[r2SCAN] Nb4AuC3 [P6_3/mmc, No. 194]: average volume per atom = 13.1 A^3/atom
[r2SCAN] Sc3Ru2GaGe2 [Cmcm, No. 63]: average volume per atom = 17.9 A^3/atom
[r2SCAN] Dy2W3O12 [R-3c, No. 167]: average volume per atom = 21.9 A^3/atom; vs expt.: Dy2W3O12 (C2/c): volume 13.48 Å³/atom (diffraction)
[r2SCAN] V17S32 [P1, No. 1]: average volume per atom = 18.2 A^3/atom
[r2SCAN+rVV10] Cu6B3CN4 [P3m1, No. 156]: average volume per atom = 8.7 A^3/atom
[r2SCAN] Ti2HgO [R-3m, No. 166]: average volume per atom = 14.2 A^3/atom
[r2SCAN] BaB6O10 [P2_13, No. 198]: average volume per atom = 12.0 A^3/atom
[PBEsol] FeNb2O3 [P4/mmm, No. 123]: average volume per atom = 11.5 A^3/atom